Within DFT (PBEsol), CoPdAgIn (Pmmm, orthorhombic) (+3% shear deformation between [001] and [010]) (remark: doubtful: it relaxed to a cell whose proportions differ from the given one's by over 8%; without LO-TO splitting) is found to have a top zone-centre optical mode of 213 cm-1.
Within r2SCAN meta-GGA, Te3SeO8 (C2, monoclinic) (at 4 gigapascals) (remark: without LO-TO splitting) is found to have a top zone-centre optical mode of 814 cm-1.
Within DFT (PBEsol), full-Heusler TaFe2Al (Fm-3m) (at 16 GPa) (remark: without LO-TO splitting) is found to have a top zone-centre optical mode of 380 cm-1.
Within CHGNet 0.3.0 (machine-learned potential), titanium monosilicide (Cmcm, orthorhombic) (remark: without LO-TO splitting) is found to have a top zone-centre optical mode of 364 cm-1.
RbSnH (P21/m, monoclinic) was studied in r2SCAN meta-GGA (remark: without LO-TO splitting), where its top zone-centre optical mode equals 1534 cm-1.
Mn2InGa (P4/mmm, tetragonal) was studied in HISS (remark: without LO-TO splitting), where its top zone-centre optical mode equals 185 cm-1.
Experiment gives unstrained AlP (F-43m) a zone-centre TO phonon of 54.6 meV (300 K). cubic aluminum phosphide (+1.2% [111] uniaxial strain) was studied in r2SCAN meta-GGA (remark: without LO-TO splitting), where its top zone-centre optical mode equals 437 cm-1.
SrCo2In2 (I4/mmm, tetragonal) was studied in r2SCAN meta-GGA (remark: without LO-TO splitting), where its top zone-centre optical mode equals 240 cm-1.
Within PET-OMat-S+D3(BJ) (machine-learned potential), bismuthinite (bismuth sulfide) (Pnma, orthorhombic) (-0.8% [001] uniaxial strain) (remark: without LO-TO splitting) is found to have a top zone-centre optical mode of 296 cm-1.
BaPdSnSi2 (I4mm, tetragonal) (+3% shear deformation between [001] and [110]) was studied in r2SCAN meta-GGA (remark: without LO-TO splitting), where its top zone-centre optical mode equals 280 cm-1.
Ag4SiGeS6 (Cm) was studied in r2SCAN meta-GGA (remark: without LO-TO splitting), where its top zone-centre optical mode equals 568 cm-1.
Within DFT (PBEsol), Y3SbSe2 (Immm, orthorhombic) (remark: without LO-TO splitting) is found to have a top zone-centre optical mode of 225 cm-1.
Experiment gives CaO (Fm-3m) a highest zone-centre phonon of 311 cm⁻¹. calcium oxide (P63mc, hexagonal) was studied in DFT-LDA (remark: without LO-TO splitting), where its top zone-centre optical mode equals 488 cm-1.
SnGe8C (R3m, rhombohedral) was studied in r2SCAN meta-GGA (remark: doubtful: the cell may not be fully relaxed; without LO-TO splitting), where its top zone-centre optical mode equals 625 cm-1.
Hf2WN (Immm) was studied in r2SCAN meta-GGA (remark: without LO-TO splitting), where its top zone-centre optical mode equals 726 cm-1.
TaPdZn2 (P4/mmm, tetragonal) was studied in HSE06 hybrid DFT (remark: without LO-TO splitting), where its top zone-centre optical mode equals 210 cm-1.
AgNi2AlO4 (I-42m, tetragonal) was studied in BEEF-vdW (remark: doubtful: the cells may differ in a second way, such as a distortion that only some of them made, so their differences needn't come from the stated change; without LO-TO splitting), where its top zone-centre optical mode equals 687 cm-1.
Ag4SnSb (P4/mmm, tetragonal) was studied in AM05 (remark: without LO-TO splitting), where its top zone-centre optical mode equals 146 cm-1.
MgTaCo2 (P4/mmm, tetragonal) was studied in MACE-MPA-0 (machine-learned potential) (remark: without LO-TO splitting), where its top zone-centre optical mode equals 302 cm-1.
Within HSE06 hybrid DFT, Li2TlPO4 (I-42m) (remark: without LO-TO splitting) is found to have a top zone-centre optical mode of 1000 cm-1.
Tl2HSeBr (P21/m, monoclinic) (-1.2% equibiaxial strain in (001)) was studied in r2SCAN meta-GGA (remark: without LO-TO splitting), where its top zone-centre optical mode equals 2343 cm-1.
Nb3Mo3AgAl (Pmm2, orthorhombic) was studied in PET-OMat-S (machine-learned potential) (remark: without LO-TO splitting), where its top zone-centre optical mode equals 320 cm-1.
cesium hexafluoroosmate(V) (R-3m, rhombohedral) was studied in HSE06 hybrid DFT (remark: without LO-TO splitting), where its top zone-centre optical mode equals 692 cm-1.
Within PET-MAD-S 1.6+D3(BJ) (machine-learned potential), Hg3CdSeTe3 (Pmm2, orthorhombic) (keeping the Hg3ZnSeTe3 lattice) (remark: without LO-TO splitting) is found to have a top zone-centre optical mode of 179 cm-1.